compound	space group	case	functional	remark	work function [eV]	experiment
CaCo2As2	-	(101) film, about 11 Å thick (on the ordered crystal's own axes)	PBE	doubtful	4.5	-
HfTaS2Se2	Pm	sheet, 2 layers	PBE+D3(BJ)	doubtful	5.1	-
ZrNbN₂(112̄0)	P6̄m2	slab thickness = 9.2 Å	PBE	-	3.8	-
B27 TiSi(100)	-	slab thickness = 16.3 Å	r2SCAN+rVV10	-	3.0	-
BeNi₃Al₂(010)	Cmmm	slab thickness = 12.0 Å	PBE	-	4.6	-
rock-salt TiN(001)	Fm3̄m	slab thickness = 19.1 Å	PBEsol	-	3.1	TiN (Fm-3m): work function = 3.9 eV (device electrode)
Cr	-	(001) surface slab, thickness t ≈ 10 Å	WC	doubtful	4.2	-
WO2	-	(110) film, about 10 Å thick	PBEsol	-	4.9	-
ZrSnTe₄	P2/m	two-dimensional crystal, number of layers: 1	rev-vdW-DF2	-	5.4	-
rhombohedral graphite (C)	-	two-dimensional crystal, 3-layer-thick film	LDA	doubtful	4.5	C (P63/mmc): work function = 4.8 eV (film, 7 layers, Kelvin probe force microscopy in ultra-high vacuum)
NaCl-type AlAs(001)	-	slab thickness = 7.9 Å	r2SCAN	-	4.9	-
1T-CrTe₂	-	two-dimensional crystal, number of layers: 1	LDA	-	5.5	-
LiZn	-	(111) surface slab, approximately 11 Å thick, with Au on the outermost Li sites	LDA	-	4.7	-
L12 Pt₃Mn(111)	Pm3̄m	slab thickness = 4.5 Å	PBE	-	5.2	-
C49-TiSi₂(001)	-	slab thickness = 3.6 Å	PBE	-	4.3	TiSi2 (Fddd): work function = 3.95 eV
Rh₂CdSn(110)	Fm3̄m	slab thickness = 6.8 Å	PBEsol	-	4.7	-